Ca3PtAu (P21/c) by DFT-r2SCAN => V/N 26.9 Å^3/atom
BaMnV2O8 (C2/m) by r2SCAN+U => V/N 14.6 Å^3/atom
Mn2Fe3Nb(PO4)6 (R3) by r2SCAN+U => V/N 12.5 Å^3/atom
Th6Mn23 (Fm-3m) by DFT-r2SCAN => V/N 18.3 Å^3/atom; vs experiment: volume 16.93 Å³/atom (diffraction)
Na2ThPuF8 (I-4m2) by DFT-r2SCAN => V/N 14.9 Å^3/atom
BaAuSn3 (I4mm) by DFT-r2SCAN => V/N 28.6 Å^3/atom; vs experiment: volume 27.75 Å³/atom (293 K, diffraction)
CeHBr (R-3m) by r2SCAN+rVV10 => V/N 23.4 Å^3/atom
CoPtF6 (P-31c) by r2SCAN+U => V/N 12.0 Å^3/atom; vs experiment: CoPtF6 (R-3): volume 12.46 Å³/atom (diffraction)
TaFeRuGe (F-43m) by DFT-r2SCAN => V/N 14.0 Å^3/atom
LiBaCeO3 (Cmcm) by r2SCAN+U => V/N 16.1 Å^3/atom
CeAuGe (P63/mmc) by DFT-r2SCAN => V/N 23.3 Å^3/atom; vs experiment: CeAuGe (P63mc): volume 22.79 Å³/atom (diffraction)
YRhIrGe2 (P4/nmm) by DFT-r2SCAN => V/N 17.6 Å^3/atom
Tl3TbAs2O6 (P-3m1) by DFT-r2SCAN => V/N 18.5 Å^3/atom
Li4Ni3Cr3Te2O16 (Cm) by r2SCAN+U => V/N 10.1 Å^3/atom
SrPdCuGa2 (P4/nmm) by DFT-r2SCAN => V/N 19.1 Å^3/atom
CaZrTiIr2 (I-4m2) by DFT-r2SCAN => V/N 20.9 Å^3/atom
HfNbTe4 (P2/m) by r2SCAN+rVV10 => V/N 28.7 Å^3/atom
strontium digallide (P6/mmm) by DFT-r2SCAN => V/N 25.7 Å^3/atom
Ni3MnSe8 (R-3m) by r2SCAN+rVV10 => V/N 19.8 Å^3/atom
Ba2Ir3CuSn4 (P-4m2) by DFT-r2SCAN => V/N 23.5 Å^3/atom
Tl2CaPbBr6 (P21/c) by r2SCAN+rVV10 => V/N 33.5 Å^3/atom
K4NiAs2 (R-3m) by r2SCAN+rVV10 => V/N 34.3 Å^3/atom
Ni7InAs2 (I4/mmm) by DFT-r2SCAN => V/N 12.9 Å^3/atom
V2CuZn (Pmma) by DFT-r2SCAN => V/N 12.9 Å^3/atom